Formula & Symmetry & Functional & Remark & Result & lab value \\
\hline
Cr₅Ge₃ & I4/mcm & LDA & - & unit-cell parameter a 9.121 angstrom; length of lattice vector c 4.600 angstrom & a = 9.41, c = 4.78 Å (tetragonal) \\
FO₅PbSeV & Pbca & r2SCAN+D3 & - & unit-cell parameter a 8.101 angstrom; unit-cell edge length b 12.914 angstrom; length of lattice vector c 9.783 angstrom & a = 8.147, b = 13.026, c = 9.812 Å (293 K, diffraction, on the paper's own axes) \\
α-tin & - & GGA-PBEsol & - & unit-cell parameter a 6.538 angstrom & a = 6.49 Å (293 K, semiconducting tin) \\
NaLuS2 & R-3m & LDA & - & unit-cell parameter a 3.806 angstrom; length of lattice vector c 19.378 angstrom & a = 3.885, c = 19.87 Å (α-NaFeO2 type, X-ray diffraction) \\
cristobalite-type BPO4 & I-4 & r2SCANh & - & unit-cell parameter a 4.342 angstrom; length of lattice vector c 6.644 angstrom & a = 4.34, c = 6.65 Å (tetragonal, grown by chemical transport) \\
AsNaS₂ & P2₁/c & B3LYP & it relaxed far from the starting structure & unit-cell parameter a 6.086 angstrom; unit-cell edge length b 11.894 angstrom; length of lattice vector c 5.722 angstrom; lattice parameter β 87.93 ° & - \\
Fe₂Ge₃ & P4̄c2 & vdW-DF3-opt2 & - & unit-cell parameter a 5.504 angstrom; length of lattice vector c 8.939 angstrom & a = 5.599, c = 8.953 Å (single crystal, 298 K, single-crystal X-ray diffraction) \\
Fe2VSn & Fm-3m & HSE06+D3 & - & unit-cell parameter a 6.004 angstrom & a = 5.959 Å (diffraction) \\
GeP₄Rb₄S₁₂ & C2/c & AM05 & - & unit-cell parameter a 12.904 angstrom; unit-cell edge length b 8.406 angstrom; length of lattice vector c 24.142 angstrom; lattice parameter β 102.34 ° & - \\
V6O13 & C2/m & rVV10 & - & unit-cell parameter a 11.999 angstrom; unit-cell edge length b 3.694 angstrom; length of lattice vector c 10.250 angstrom; lattice parameter β 100.76 ° & a = 11.922, b = 3.68, c = 10.138 Å (on the paper's own axes) \\
B1 hafnium nitride & - & revTPSS & - & unit-cell parameter a 4.522 angstrom & a = 4.527 Å (powder X-ray diffraction) \\
CdCeCsSe₃ & Cmcm & revTPSS & - & unit-cell parameter a 4.407 angstrom; unit-cell edge length b 16.136 angstrom; length of lattice vector c 11.392 angstrom & a = 4.388, b = 15.758, c = 11.424 Å (153 K, diffraction, on the paper's own axes) \\
CdCs₂Ge₃Se₈ & P2₁2₁2₁ & GGA-PBEsol & - & unit-cell parameter a 7.698 angstrom; unit-cell edge length b 12.689 angstrom; length of lattice vector c 17.710 angstrom & a = 7.705, b = 12.682, c = 17.821 Å (293 K, diffraction, on the paper's own axes) \\
defect chalcopyrite HgGa2S4 & I-4 & optB88-vdW & - & unit-cell parameter a 5.589 angstrom; length of lattice vector c 10.342 angstrom & a = 5.507, c = 10.23 Å (tetragonal) \\
Ba₂HgS₅ & Pnma & r2SCAN+D4 & - & unit-cell parameter a 12.212 angstrom; unit-cell edge length b 8.655 angstrom; length of lattice vector c 8.370 angstrom & a = 12.19, b = 8.677, c = 8.371 Å (293 K, diffraction, on the paper's own axes) \\
CsCl-type AgLa & - & HSE06+D3 & - & unit-cell parameter a 3.746 angstrom & a = 3.79 Å (CsCl type) \\
Ga₃Rh & P4₂/mnm & rev-vdW-DF2 & - & unit-cell parameter a 6.524 angstrom; length of lattice vector c 6.647 angstrom & a = 6.481, c = 6.527 Å (powder XRD) \\
As₂Na₂OTi₂ & I4/mmm & vdW-DF2 & - & unit-cell parameter a 4.153 angstrom; length of lattice vector c 15.477 angstrom & a = 4.081, c = 15.331 Å (anti-K2NiF4 type, 310 K, powder neutron diffraction) \\
zirconium trisulfide & P2₁/m & r2SCAN0 & - & unit-cell parameter a 5.173 angstrom; unit-cell edge length b 3.637 angstrom; length of lattice vector c 9.237 angstrom; lattice parameter β 97.57 ° & a = 5.134, b = 3.636, c = 9.003 Å (powder XRD, on the paper's own axes) \\
Bi₁₂O₂₀Ti & I23 & r2SCAN+D4 & - & unit-cell parameter a 10.164 angstrom & a = 10.175 Å \\
AlC₃Ta₄ MAX phase & - & optB88-vdW & - & unit-cell parameter a 3.140 angstrom; length of lattice vector c 24.205 angstrom & a = 3.11, c = 24.1 Å (α, 413 MAX phase) \\
Ba₃O₁₅Sr₂Ti₅ & C2/m & BEEF-vdW & - & unit-cell parameter a 16.959 angstrom; unit-cell edge length b 5.659 angstrom; length of lattice vector c 6.931 angstrom; lattice parameter β 105.79 ° & - \\
cesium iodate & R3m & r2SCAN+D4 & - & unit-cell parameter a 6.596 angstrom; length of lattice vector c 8.048 angstrom & a = 6.605 Å \\
lithium metagermanate & Cmc2₁ & LAK & - & unit-cell parameter a 9.603 angstrom; unit-cell edge length b 5.478 angstrom; length of lattice vector c 4.903 angstrom & a = 9.634, b = 5.481, c = 4.843 Å (diffraction, on the paper's own axes) \\
cubic magnesium stannide & - & revPBE & - & unit-cell parameter a 6.870 angstrom & a = 6.76 Å (cF12) \\
B₂Nd₃Ni₁₃ & P6/mmm & r2SCAN0 & - & unit-cell parameter a 5.106 angstrom; length of lattice vector c 10.717 angstrom & a = 5.026, c = 10.959 Å (298 K) \\
chalcopyrite CdSnP2 & I-42d & r²SCAN & - & unit-cell parameter a 5.929 angstrom; length of lattice vector c 11.600 angstrom & a = 5.9 Å \\
cobalt fluoride & P4₂/mnm & PBE+U & - & unit-cell parameter a 4.779 angstrom; length of lattice vector c 3.223 angstrom & a = 4.7, c = 3.18 Å (rutile) \\
Mn₃O₈Ta₂ & I4₁/a & vdW-DF-cx & - & unit-cell parameter a 11.201 angstrom; length of lattice vector c 9.770 angstrom & a = 11.213, c = 9.772 Å (100 K, diffraction) \\
CsCl-type AlIr & - & vdW-DF2 & - & unit-cell parameter a 3.075 angstrom & a = 2.983 Å (powder) \\
AgZr₂ & I4/mmm & SCAN & - & unit-cell parameter a 3.271 angstrom; length of lattice vector c 11.861 angstrom & a = 3.253 Å (C11b) \\
CsLu₇S₁₁ & Cmce & MS2 & - & unit-cell parameter a 15.241 angstrom; unit-cell edge length b 13.304 angstrom; length of lattice vector c 18.729 angstrom & a = 15.228, b = 13.357, c = 18.777 Å (293 K, diffraction, on the paper's own axes) \\